Computed values

[r2SCAN+rVV10] Ta3KTe3 [No. 11]: average volume per atom = 27.8 Å3/atom
[PBEsol] Ru4BaSb12 [No. 204]: direction-averaged CLTE (PBEsol, full QHA, T = 300 K) = 9.2 ppm/°C, magnitude ratio of negative to positive mode contributions to the CTE at 300 K (PBEsol) = 0.0 %
[HSE06] Rb2ZrAs2 [I-42d]: calculated bandgap = 1.55 eV
[r2SCAN+rVV10] Sn2MgCaSr2 [No. 137]: formation energy from the elements = -0.73 eV/atom
[r²SCAN] LiAlO2 [P41212]: ν of the strongest IR band within 770–1250 cm⁻¹ = 810 cm^-1, strongest IR line intensity at 770–1250 cm⁻¹ normalized to the sum over the entire spectrum = 30 %, I_IR of the most intense line in the range 770–1250 cm⁻¹ = 690 km/mol per formula unit, summed intensity of all IR-active modes within 770–1250 cm⁻¹ per unit volume = 24.84 km/mol per Å³
[r2SCAN+rVV10] In3Se3Br [No. 156]: average volume per atom = 30.4 Å3/atom
[r²SCAN] PbInPd [No. 216]: average volume per atom = 23.7 Å3/atom
[r²SCAN] Sr3Ga2N4 [Pnna]: crystallographic density D_x = 5.24 g/cc, energy above the lowest-energy combination of other phases = -9 meV per atom, E_coh per atom = 4.15 eV/atom; vs observed: density = 5.204 g/cm³ (orthorhombic, X-ray density)
[r²SCAN] ZnCd2Ge3O9 [No. 147]: magnetization M = 0.00 μB/atom
[r²SCAN] CuAc2CsSeS3 [No. 160]: average volume per atom = 30.7 Å3/atom
[r2SCAN, of the electrons alone, at long wavelengths] Sr2YNbO6 [P21/c]: refractive index = 2.057, Δn = 0.010
[HSE06] Ga4As2Se3 [No. 44]: average volume per atom = 24.6 Å3/atom
[r²SCAN] CdHgRh [No. 123]: average volume per atom = 21.0 Å3/atom
[r²SCAN] Mg2Rh4TlPb [P4/mmm]: electrical resistivity at 300 K = 5.1 micro-ohm cm
[r2SCAN+rVV10] BPO4 [No. 218]: magnetization M = 0.00 μB/atom
[HSE06] Pb2TeO5 [No. 15]: magnetization M = 0.00 μB/atom
[HSE06] Bi2TeS2 [P3m1]: calculated bandgap = 1.41 eV
[r2SCAN+rVV10] PbMgLa [No. 139]: crystallographic density D_x = 6.97 g/cc, energy above the lowest-energy combination of other phases = -46 meV per atom, E_coh per atom = 3.67 eV/atom, D(E_F) = 0.48 per eV per atom
[HSE06] scheelite-type PbWO4 [I41/a]: average volume per atom = 15.3 Å3/atom; vs observed: volume = 14.87 Å³/atom (1 K, diffraction)
[vdW-DF3-opt2] Ta5Se2 [I4/mmm]: formation energy from the elements = -0.40 eV/atom
[r²SCAN] PdSeS [No. 19]: width of the hyperbolic energy window = 0.00 eV, C* (CIE L*C*h) = 6, lightness in CIE L*a*b* colour space = 69, CIELAB a* = 6, yellowness (b*) = 2, flat-surface solar absorptance = 58 %
[HSE06] Cu3Rb3Sb2 [No. 166], ISPIN = 1: calculated direct gap E_g^dir = 1.88 eV, crystallographic density D_x = 4.45 g/cc
[r2SCAN+rVV10] Ge2P2Se6 [No. 148]: crystallographic density D_x = 4.52 g/cc, energy above the lowest-energy combination of other phases = 60 meV per atom, E_coh per atom = 3.30 eV/atom; vs observed: Ge2P2Se6 (amorphous): density = 3.9 g/cm³ (glass)
[r2SCAN+rVV10] Ga2Ca3As4 [No. 15]: electron density-of-states effective mass = 0.69 m_e, electron effective mass in the lightest direction = 0.37 m_e, electron effective mass in the heaviest direction = 0.62 m_e, vertical energy gap from the conduction band edge to the next band up = 0.24 eV, hole DOS mass = 0.31 m_e, minimum eigenvalue of the hole effective-mass tensor = 0.16 m_e
[r²SCAN] KRh6Sb4 [P-6m2]: formation energy from the elements = -0.45 eV/atom
[r2SCAN+rVV10] monoclinic ThC2: magnetization M = 0.00 μB/atom
[r²SCAN] Li2O2 [No. 15]: formation energy from the elements = -1.47 eV/atom; vs observed: Li2O2 (P63/mmc): formation enthalpy = -151.7 kcal/mol (298 K)
[r²SCAN] W2NbPb2O8 [No. 47]: magnetization M = 0.00 μB/atom
[isotropic Eliashberg theory in PBEsol] α-ThSi2-type LaSi2: isotropic Eliashberg T_c = 2.2 K; vs observed: superconducting temperature = 2.3 K (from the heat capacity)
[r2SCAN+rVV10] SnI2 [No. 62]: wavenumber of the lowest optical phonon at the Γ point = 21 cm^-1, maximum zone-center phonon frequency with LO-TO splitting = 151 cm^-1
[r2SCAN, of the electrons alone, at long wavelengths] ThC2N4 [No. 123]: refractive index = 2.164, Δn = 0.767
[r2SCAN+rVV10] AlLiI4 [No. 82]: crystallographic density D_x = 3.91 g/cc, energy above the lowest-energy combination of other phases = 6 meV per atom, E_coh per atom = 2.84 eV/atom